First-principles data

- silver cobalt palladium oxide Ag3CoPd3O8 (space group C2/m): HSE06 calculated band gap Eg 0.00 eV
- C14H4N2O8Zn2 (space group P4_2/mnm): HSE06 calculated band gap Eg 4.02 eV
- SrAsS3 (space group P21/c): r2SCAN+rVV10 calculated band gap Eg 2.49 eV
- Mn8PoO16 (space group P-1): r2SCAN+U calculated band gap Eg 0.00 eV
- harmunite (CaFe2O4): HSE06 calculated band gap Eg 2.78 eV [observed: band gap = 1.9 eV (p-type)]
- CaAg(SO4)2 (space group P-1): r2SCAN calculated band gap Eg 0.83 eV
- Ca4BiNSe (space group Cmcm): HSE06 calculated band gap Eg 1.52 eV
- Rb2TiHF7 (space group P21/m): HSE06 calculated band gap Eg 7.23 eV
- Mn2OF2 (space group P1): HSE06 calculated band gap Eg 2.73 eV
- Fr2CaBr2Cl2 (space group I4/mmm): HSE06 calculated band gap Eg 5.67 eV
- SrIrO3 (space group R-3c): HSE06 calculated band gap Eg 0.49 eV [observed: SrIrO3 (Pnma): band gap = 0 eV (a metal, no gap)]
- FrCuZrS3 (space group Cmcm): r2SCAN calculated band gap Eg 0.87 eV